compound  space group  case  method  mean atomic volume [Å³ per atom]  experiment
PbZn₃S₄  P-43m, #215  -  GGA-PBEsol  22.6  -
SrPbWO₆  P312, #149  -  optB86b-vdW  15.3  -
Ir₂ZnGa  I4/mmm, #139  -  GGA-PBEsol  13.5  -
hexagonal close-packed lutetium  -  +3% biaxial strain in the (11-20) plane  PET-OMat-S (machine-learned potential)  30.8  unstrained Lu (P63/mmc): volume 29.69 Å³/atom (diffraction)
LaPt₄Zn₂  I4/mmm, #139  -  r²SCAN+rVV10  17.2  -
ordered Sn₀.₆Ge₀.₁Si₀.₃  R3m, #160  -  GGA-PBEsol  28.7  -
PbFCl-type lanthanum fluorosulfide  -  -  PET-OMAD-S (machine-learned potential)  18.9  volume 19.09 Å³/atom (diffraction)
Cd₃Al₃SbAs₂Se₃  Cm, #8  -  LDA  25.6  -
A15 Mo3Sn  Pm-3n  -3% biaxial strain in the (001) plane  r²SCAN  15.9  -
Ir2Pd3  C2/m  -  HSEsol  14.1  -
KAuTe  F-43m  -  PET-MAD-S 1.6 (machine-learned potential)  29.8  KAuTe (P63/mmc): volume 30.36 Å³/atom (diffraction)
Hg2Zn2Se3Te  P-4m2  -  GGA-PBEsol  26.7  -
Cr3N2  R-3m  -1.6% uniaxial strain along [1-100]  GGA-PBEsol  8.5  -
Ti₂PdAu  Fm-3m, #225  -  TM  16.2  -
AgAu2Cu2  C2/m  -  OFR2  14.9  -
Ru4Al3In9  P1  -1.2% biaxial strain in the (001) plane  SevenNet-l3i5 (machine-learned potential)  21.3  -
SrTiF₅  C2/c, #15  at 4.5 GPa  GGA-PBEsol  13.4  -
LaBiO₂Te  I4mm, #107  -  GGA-PBEsol  20.6  -
Cs₂AgAs  Cmcm, #63  -  HSE  37.8  -
Nb₃W₄Mo  P4/mmm, #123  -  r²SCAN  16.5  -
Sc₃RhNi₂  P4/mmm, #123  -  SevenNet-l3i5 (machine-learned potential)  16.2  -
La₂TeSeF₂  Amm2, #38  -  GGA-PBEsol  22.0  -
Ti₃Te₄S₂  P1, #1  -  rVV10  25.8  -
Mg₂Zn₄S₅Te  P3, #143  -  r²SCANh+SOC  21.9  -
ordered MgGe₀.₅Si₀.₅P₂  I-4, #82  -  SCAN0  21.0  -
Ba₂GaNbO₆  Fm-3m, #225  -3% biaxial strain in the (111) plane  optB88-vdW  13.0  -
K2NiF4-type Ba₂RuO₄  I4/mmm, #139  -  HSE  14.9  -
GaZrN₂  C2/m, #12  -  MACE-MPA-0 (machine-learned potential)  11.5  -
Ta₃W₂Co  P4/mmm, #123  -  r²SCAN  16.0  -
MgZnTe2  P-4m2  1 + 1 superlattice  rMS-RPBEl  31.9  -
Bi2Sb2S3Te3  R-3m  -  HSE06+D3(BJ)  27.4  -
KAsF₄  C2, #5  +0.75% biaxial strain in the (001) plane  PET-MAD-S 1.6 (machine-learned potential)  17.1  -